Ba2Co2Al2F3 (barium cobalt aluminum fluoride) (space group P4/nmm, No. 129) / r²SCAN / elastic shear modulus 34 GPa / modulus of elasticity in tension 87 GPa
Sr2GeTcO6 (space group P2/c, No. 13) / r²SCAN / calculated smallest valence-to-conduction band separation at the same k-point 0.47 eV
intermetallic LuYMgCd (space group F-43m, No. 216) / r²SCAN / elastic shear modulus 30 GPa / modulus of elasticity in tension 76 GPa
La2CuInSe5 (lanthanum copper indium selenide) (space group Cmc2_1, No. 36) / HSE / calculated smallest valence-to-conduction band separation at the same k-point 0.60 eV
BaY2Se4 (barium yttrium selenide) (space group Pm, No. 6) / HSEsol / calculated smallest valence-to-conduction band separation at the same k-point 2.30 eV / theoretical density 4.68 g cm⁻³ / signed distance to the hull of all other phases (positive above) 62 meV per atom [lab value: BaY2Se4 (CaFe2O4 type, Pnma): density 5.17 g/cm³ (X-ray)]
CuSi4P3 (space group Amm2, No. 38) / HSE06 with spin-orbit coupling / calculated VBM–CBM gap 0.2 eV
Mn5GeTe3 (space group P4/nmm, No. 129) / r2SCAN+rVV10 / theoretical density 5.43 g cm⁻³ / signed distance to the hull of all other phases (positive above) 29 meV per atom / atomisation energy per atom 3.63 eV per atom
LiMgFeH7 (lithium magnesium iron hydride) (space group Pmn2_1, No. 31), compare: mixture / GGA-PBEsol / V_PBEsol 6.73 Å3/atom / E_form at the PBEsol level -0.290 eV per atom
Hf2FeOs (space group Fm-3m) / r²SCAN / E_form -0.5 eV per atom
MnFeGe (manganese iron germanide) (space group Pnma, No. 62) / r²SCAN / largest site-resolved magnetic moment 3.37 μB / saturation magnetization 1.58 T / spin polarization ratio at the Fermi energy (absolute value) 8 % / E(lowest non-FM order) − E(FM) 99.6 meV per magnetic atom
Rb2MnCl6 (rubidium manganese chloride) (space group Fm-3m, No. 225) / PBEsol+DMFT at 600 K, paramagnetic / largest unscreened (instantaneous) local moment along one axis within DMFT 3.44 μB / largest screened local moment along one axis from paramagnetic DMFT 3.2 μB / paramagnetic DFT+DMFT gap 1.9 eV
NaLi2NbO4 (sodium lithium niobium oxide) (space group P2_1/m, No. 11) / r²SCAN / elastic shear modulus 23 GPa / modulus of elasticity in tension 60 GPa
KMn2AsTe (space group I4mm) / r2SCAN+rVV10 / largest site-resolved magnetic moment 4.01 μB / saturation magnetization 0.00 T / E(lowest non-FM order) − E(FM) -402 meV per magnetic atom
Rh2Ge (rhodium germanide) (space group Pnma, No. 62) / GGA-PBE / E_form -0.5 eV per atom
(PH4)(HF2) (space group P-421m), compare: mixture / PBE against the same mixture / PBE decomposition energy Ed (compound minus competing-phase mixture) 15 meV per atom
Ba2NbMoO6 (barium niobium molybdenum oxide) (space group Fm-3m, No. 225), pair: Mo Nb / PET-OMATPES, in a cluster expansion on structures that the potential relaxed and DFT didn't / critical temperature for disordering predicted by a machine-learned interatomic potential's cluster expansion 1215 K / complete disordering temperature (MLIP-based cluster expansion) 1329 K / proportion of antisites at 1000 K predicted by a cluster expansion of machine learning interatomic potential energies 6.1 % / chemical ordering energy from a cluster expansion fitted to a machine-learning potential 15 meV per atom
Sc2GeF8 (space group Pm) / r2SCAN+rVV10 / elastic shear modulus 30 GPa / modulus of elasticity in tension 77 GPa
NaFeF3 (space group R-3) / GGA-PBE / largest site-resolved magnetic moment 3.32 μB / saturation magnetization 0.00 T / E(lowest non-FM order) − E(FM) -3 meV per magnetic atom [lab value: NaFeF3 (Pnma): ordered moment 4.25 μB (for Fe, at 2 K, by neutron diffraction, on a powder)]
Ag2MnF6 (space group P-3m1) / GGA-PBE / theoretical density 5.32 g cm⁻³ / signed distance to the hull of all other phases (positive above) -13 meV per atom / atomisation energy per atom 3.53 eV per atom
LaPdSi (lanthanum palladium silicide) (space group P4/nmm, No. 129) / r²SCAN / V/N 22 Å3/atom
NaLi5B2N4 (space group Cmmm) / r²SCAN / net spin moment 0.0 Bohr magnetons per atom
Na3Mn2OsH9 (space group R32) / r2SCAN+rVV10 / E_form -0.2 eV per atom
LiCu3P8 (space group P-1) / HSE / V/N 17 Å3/atom
RaTe2 (radium telluride) (space group I4/mcm, No. 140) / HSE / calculated smallest valence-to-conduction band separation at the same k-point 1.91 eV
LaBiMn2O6 (lanthanum bismuth manganese oxide) (space group R3, No. 146) / GGA-PBE / V/N 12 Å3/atom
SnRu2Se2Cl4 (space group C2/m, No. 12) / r²SCAN / net spin moment 0.0 Bohr magnetons per atom
SnVF6 (tin vanadium fluoride) (space group R-3, No. 148) / r2SCAN+U / E_form -2.9 eV per atom
KLuCl4 (potassium lutetium chloride) (space group P2/c, No. 13) / GGA-PBE / V/N 33 Å3/atom
RbCoZnP2 (rubidium cobalt zinc phosphide) (space group I-4m2, No. 119) / r²SCAN / net spin moment 0.0 Bohr magnetons per atom
ordered Sr0.5Ca0.5VO3 (space group Fm-3m, No. 225) / r²SCAN / elastic shear modulus 114 GPa / modulus of elasticity in tension 288 GPa
Cr2SI2 (space group Fddd) / r2SCAN+rVV10 / V/N 30 Å3/atom
LaAuGa (space group P-62m), no spin / r²SCAN / theoretical density 9.67 g cm⁻³ / atomisation energy per atom 4.21 eV per atom / density of states at the Fermi energy 0.41 per eV per atom